Task: estimate the r²SCAN result for Rb3K3Te2SSe3 [R3].
Answer: hole eff. mass (directional harmonic avg.) 1.839 m_0, highest phonon frequency at q = 0 for the cell used in the calculation 348.6 cm⁻¹ and mixing enthalpy with respect to P3m1 RbKTeSe and P3m1 RbKSSe 6.601 meV atom⁻¹

Q: What does BLYP give for In2TlCsI4 [P2/m, #10]?
A: The computed E_g^dir is 2.458 eV.

Task: estimate the r²SCAN result for InPdZr [P6_3/mmc, #194].
Answer: D(E) averaged from about 0.2 eV below to about 0.2 eV above E_F 0.494 states/eV per atom

Q: What does mTASK give for YAlO3 [P21/m]?
A: The hole eff. mass (directional harmonic avg.) is 2.086 m_0.

Q: What does r²SCAN give for Zn2HgCd2S5 [R3m, #160]?
A: The heat of formation is -0.74 eV atom⁻¹.

Q: What does GGA-PBEsol give for Sm2SbO2 [I4/mmm, #139]?
A: The magnetic moment is 2.04 μ_B/atom.

Task: estimate the r²SCAN result for TaV2 [I4/mmm].
Answer: ρ_ph(300 K) in the ab plane 30.69 micro-ohm cm, e-ph resistivity at 300 K (I ∥ c) 60.31 micro-ohm cm, dimensionless electron–phonon coupling λ_el-ph 1.251 and electron mean free path (EMFP) at 300 K 1.656 nm

Task: estimate the PET-MAD-S 1.6 (machine-learned potential) result for epsilon-titanium monoxide.
Answer: mean atomic volume 10.3 A^3/atom
When TiO (Fm-3m) is measured, the volume is 9.89 Å³/atom (diffraction).

Task: estimate the PET-MAD-S 1.6 (machine-learned potential) result for In3BP3Sb [Amm2].
Answer: heat of formation -0.14 eV atom⁻¹

Task: estimate the HSE result for CdMg3 [Fm-3m, #225].
Answer: lowest zone-center optical phonon frequency (negative if imaginary) 111.2 cm⁻¹

Task: estimate the r²SCAN result for Co3V [Pm-3m, #221].
Answer: mean atomic volume 10.5 A^3/atom
As measured, Co3V (P6/mmm) has a volume of 11.21 Å³/atom (diffraction).

Task: estimate the M06 result for Ga3AlAs2P2 [Pmm2].
Answer: computed E_g^dir 2.609 eV